First-principles data

PbSiGe₂ (Pmm2), +2.25% shear strain between [100] and [001] / DFT (PBEsol) / mean distance to the nearest neighbour: 2.508 Å / shortest distance from Pb to its first shell of neighbours: 2.639 Å / longest distance from Pb to its first shell of neighbours: 2.688 Å
ordered Mg₀.₂₅Cd₀.₂₅Zn₀.₅S (Amm2) / PET-OMat-S (machine-learned potential) / bulk modulus: 61 GPa
Sc₂Co₂N₃Cl₃ (P-6m2) / DFT (PBE) (remark: not the ground state) / volume: 15 Å³/atom
Ga2NAs (P3m1), +2% uniaxial strain along [11-20], other dimensions held / DFT (PBE) / mean distance to the nearest neighbour: 2.120 Å / shortest distance from As to its first shell of neighbours: 2.382 Å / longest distance from As to its first shell of neighbours: 2.508 Å
Pt2AgCu3 (Pm) / r2SCAN meta-GGA / computed band gap: 0.0 eV
NiO (P4₂/mmc) / DFT-LDA (remark: without LO-TO splitting) / highest zone-center phonon: 694 cm-1 [measured: NiO (R-3m): highest zone-centre phonon = 398.6 cm⁻¹ (295 K, infrared reflectivity)]
marcasite FeS2 (Pnnm) / r²SCAN+SOC / volume: 13 Å³/atom [measured: volume = 13.61 Å³/atom (diffraction)]
Zr2SiGe (Pmmm) / DFT-LDA (remark: without LO-TO splitting) / highest zone-center phonon: 333 cm-1
KAlF₄ (I-4m2) / DFT (PBE) / electron effective mass: 0.60 m_e
Pt3S2Se4 (P-3m1) / LDA (VWN) / computed band gap: 0.0 eV
L10 NiFe, at 3 GPa / DFT (PBEsol) / volume: 11 Å³/atom [measured: NiFe (P4/mmm) at ambient pressure: volume = 11.49 Å³/atom (diffraction)]
ordered In₀.₄Al₀.₆As (C2), +2% biaxial strain in the (001) plane / HSE06@PBE / computed band gap: 1.2 eV
MoSTe (F-43m) / DFT (PBEsol) / density: 6.508 g/cm³ / mean distance to the nearest neighbour: 2.505 Å / lattice constant a: 10.14 Å / mean distance from the Mo site to its 3 nearest neighbours: 2.350 Å
TeSnO₄ (Cmmm) / PBE0@PBE / computed band gap: 2.1 eV
ordered In₀.₂Ga₀.₂Al₀.₆P (Imm2), +2.4% biaxial strain in the (010) plane / DFT (PBEsol) / lattice constant a: 4.012 Å / lattice constant b: 3.867 Å / lattice constant c: 28.40 Å / density: 3.169 g/cm³ / mean distance to the nearest neighbour: 2.404 Å / shortest distance from In to its first shell of neighbours: 2.531 Å
AlBN₂ (Cm), +1.6% biaxial strain in the (100) plane, other dimensions held / DFT (PBEsol) (remark: without LO-TO splitting) / highest zone-center phonon: 1084 cm-1
Au₂PbGeSe₄ (I-4) / PET-MAD-S 1.6 (machine-learned potential) / formation energy: -0.1 eV/atom
Sc3Y2GaN6 (R3) / HSE06 hybrid DFT / computed smallest direct gap: 3.192 eV
AgCuS (Cmcm), -1.5% biaxial strain in the (001) plane / DFT (PBE) (remark: without LO-TO splitting) / highest zone-center phonon: 301 cm-1
WCu (P4/nmm) / DFT-LDA / density of states within about 0.2 eV of the Fermi level: 0.538 states/eV per atom / mean Fermi velocity: 4.285 10⁵ m/s
KNaMn₂O₃ (P2₁2₁2₁) / PBE+U / volume: 15 Å³/atom
SnCuO2, sheet / PW91 (remark: doubtful) / density of states within about 0.2 eV of the Fermi level: 0.232 states/eV per atom
ordered W₀.₅Mo₀.₅SSe (P-6m2), +3% biaxial strain in the (0001) plane, other dimensions held / GFN1-xTB (tight binding) (remark: doubtful: it relaxed to a cell whose proportions differ from the given one's by over 8%) / computed band gap: 0.1 eV [measured: W0.5Mo0.5SSe (alloy, P63/mmc): optical gap = 1.74 eV (nanostructure, UV-Vis absorbance)]
KC (I4₁/acd) / MACE-MPA-0 (machine-learned potential) / shear modulus (Hill average): 13.32 GPa / Young's modulus (Hill average): 35.18 GPa / elastic constant C11: 50.02 GPa / elastic constant C12: 26.69 GPa / elastic constant C13: 21.52 GPa / elastic constant C33: 54.98 GPa
Mg₂LaTe₃F (P-6m2) / PET-MAD-S 1.6 (machine-learned potential) / elastic constant C44: 25.53 GPa
NiAs-type CrSb, +2.4% biaxial strain in the (10-10) plane / DFT (PBEsol) / computed band gap: 0.0 eV [measured: unstrained CrSb (P63/mmc): band gap = 0 eV (a metal, no gap)]
Mg3CTe (Pm-3m), +1.6% biaxial strain in the (001) plane / DFT (PBE) / computed smallest direct gap: 0.705 eV
SnPbHf₂O₆ (Amm2), +2% biaxial strain in the (010) plane / HSE06@PBE / computed band gap: 3.3 eV
Ag₃In (P-6m2) / DFT (PBE) / elastic Debye temperature: 180.5 K
ordered Ga₀.₅Al₀.₅ (R-3m), -1.5% biaxial strain in the (10-10) plane / DFT (PBE) / volume: 17 Å³/atom
Li₂VScO₄ (P2/m) / DFT (PBE) / density of states within about 0.2 eV of the Fermi level: 0.332 states/eV per atom / spin polarisation near the Fermi level: 100 % / largest spin moment on one atom: 1.747 μB
ordered InSe₀.₅S₀.₅ (P-6m2), +1.6% biaxial strain in the (0001) plane / DFT-LDA (remark: doubtful: the gap is so narrow that the bands may be crossed or inverted) / computed smallest direct gap: 0.056 eV